Crystal; Space group; System; Theory; Remark; Result; lab value
In₂GaAl₃Sb₆; #156; -; PBE; -; lowest ω_opt(Γ) (< 0 if imaginary) 24.75 cm^-1; -
InGaAl2N4; I-4; +2.4% uniaxial strain along [100], other dimensions held; r2SCAN+D3(BJ)-ATM; -; "strain-induced change in total energy 5.678 meV per atom; applied uniaxial stress (σ > 0 for tension) 6.438 GPa"; -
ScIrPd; #74; -; MACE-MPA-0 (machine-learned potential); -; "isotropic shear modulus μ (Hill approximation) 48.59 GPa; isotropic Young's modulus in the Voigt–Reuss–Hill (VRH) scheme 132.1 GPa; VRH Poisson's ratio 0.359; longitudinal wave speed c_L in a polycrystal 4.478 km/s; aggregate shear-wave velocity V_S 2.099 km/s; elastic-constant Debye temperature T_D 272.3 K"; -
BaCaBi; I4/mmm; -; PBE; -; mean atomic volume 39.3 Å3/atom; -
IrCrO₄; #65; -; SevenNet-l3i5 (machine-learned potential); not the ground state; mean atomic volume 10.7 Å3/atom; -
GeSi2N4; Pm; -0.8% biaxial strain in the (001) plane; PBE; -; "distance from Si to its farthest first-shell neighbor 1.774 Å; perpendicular strain ε_⊥ along the (001) normal 0.601 %"; -
CoCrO4; Pnma; +3% shear strain between [001] and [100]; PBEsol; -; magnetic moment per atom 0.13 μB/atom; -
HfZr₅N₆; #187; -; r²SCAN; -; electronic DOS in a window of about ±0.4 eV centered on the Fermi energy 0.258 states/eV per atom; -
ZrO2; P42/nmc; -1.5% biaxial strain in the (001) plane, other dimensions held; PBEsol; without LO-TO splitting; highest optical phonon frequency at Γ 669 cm^-1; unstrained ZrO2 (tetragonal, P42/nmc): highest zone-centre phonon = 648 cm⁻¹ (powder, Raman spectroscopy)
HfTaC₂; #10; +2.4% uniaxial strain along [100]; PBE; -; "unit-cell edge length a 5.722 Å; b lattice parameter 3.211 Å; unit-cell edge length c 7.843 Å; D_calc 13.26 g/cm³; nearest-neighbor distance averaged over all atoms 2.271 Å; shortest bond length from Hf to its first coordination sphere 2.292 Å"; unstrained Ta0.5Hf0.5C (alloy, rock salt, Fm-3m): density = 13.6 g/cm³ (X-ray diffraction)
WGeSi; #107; at 6 GPa; PBEsol; -; lowest ω_opt(Γ) (< 0 if imaginary) 196.9 cm^-1; -
Ge₂STe; #8; +2% biaxial strain in the (001) plane, other dimensions held; PBEsol; -; "strain-induced change in total energy 5.067 meV per atom; avg. in-plane stress (+ = tension) 1.897 GPa"; -
InAlPSb; #156; +2% biaxial strain in the (10-10) plane; PBEsol; -; electronic DOS in a window of about ±0.2 eV centered on the Fermi energy 0.102 states/eV per atom; -
ScMnCo; Amm2; -1% biaxial strain in the (100) plane; PBE; doubtful; "electronic DOS in a window of about ±0.4 eV centered on the Fermi energy 1.070 states/eV per atom; spin polarization near E_F -0.34 %; largest atomic spin magnetic moment 2.144 μ_B; strain-induced change in total energy 2.301 meV per atom; avg. in-plane stress (+ = tension) -2.613 GPa"; -
LiNbO2; P63/mmc; -0.5% biaxial strain in the (0001) plane; HSE06@PBE; -; calculated bandgap energy 2.41 eV; -
Cd₂ZnTe₃; #156; -; MACE-MPA-0 (machine-learned potential); -; "C44 11.45 GPa; VRH Poisson's ratio 0.336; longitudinal wave speed c_L in a polycrystal 3.192 km/s; aggregate shear-wave velocity V_S 1.587 km/s; elastic-constant Debye temperature T_D 163.1 K"; -
La₄LuSc₃O₁₂; #2; +4.5% shear strain between [010] and [100]; r²SCAN; -; calculated minimum direct band gap 4.342 eV; -
cubic perovskite CaHfO₃; -; -; PBEsol; doubtful; hole effective mass m_h* harmonically averaged over directions 1.938 m₀; -
Ni₂In₃; #12; at 0.5 GPa; PBEsol; -; electronic DOS in a window of about ±0.2 eV centered on the Fermi energy 0.515 states/eV per atom; -
MnSeO4; Cmcm; spins ferromagnetic; LDA+U; -; magnetic moment per atom 0.83 μB/atom; -
ZrSnS₄; -; two-dimensional crystal; PBEsol; -; valence band maximum below the vacuum level 6.50 eV; -
CsLuS₂; #194; -3% biaxial strain in the (0001) plane; PET-OMAD-S+D3(BJ) (machine-learned potential); -; "strain-induced change in total energy 14.04 meV per atom; avg. in-plane stress (+ = tension) -2.820 GPa"; -
SnSi₃C₄; #215; -; PBEsol; -; "lowest ω_opt(Γ) (< 0 if imaginary) 217.4 cm^-1; mean electronic dielectric constant ε_∞ 8.017; zero-frequency electronic refractive index (directional average) 2.831; linear birefringence (e-ray index minus o-ray index) 0.000"; -
Sc₂TeSe; #166; -; PBEsol; -; calculated bandgap energy 0.00 eV; -